When Rb₂VF₆ [I4/mmm, tetragonal] is calculated with PBE, the formation energy is -2.94 eV per atom.
When MgMn₂P₂ [I4/mmm, tetragonal] is calculated with r2SCAN, the formation energy is -0.52 eV per atom.
We ran PBE on Ti₃TaAl₄ [I4/mmm, tetragonal] and found that its formation energy is -0.36 eV per atom.
We ran r2SCAN on CrVO4-type TiSiO₄ and found that its formation energy is -3.03 eV per atom.
We ran r2SCAN on inverse Heusler Mn₂CoSi and found that its formation energy is -0.32 eV per atom.
When antiperovskite Ca₃PbO [Pm3̄m, cubic] is calculated with r2SCAN, the formation energy is -1.76 eV per atom.
When Bi₃AuSe₂ [P3̄m1, trigonal] is calculated with r2SCAN+D4, the formation energy is -0.20 eV per atom.
When CsRb₅O₃ [Amm2, orthorhombic] is calculated with r2SCAN, the formation energy is -1.02 eV per atom.
We ran PBE on Tl₃Bi₂Br₉ [P3̄m1, trigonal] and found that its formation energy is -0.78 eV per atom.
We ran r2SCAN+D4 on α-TeO₂ and found that its formation energy is -1.10 eV per atom. Experimentally, TeO2 (P41212) has a formation enthalpy of -322.7 kJ/mol.
We ran PBEsol on Rh₂PdSn [Fm3̄m, cubic] and found that its formation energy is -0.27 eV per atom.
We ran r2SCAN on VMo₃O₆ [Pc, monoclinic] and found that its formation energy is -2.03 eV per atom.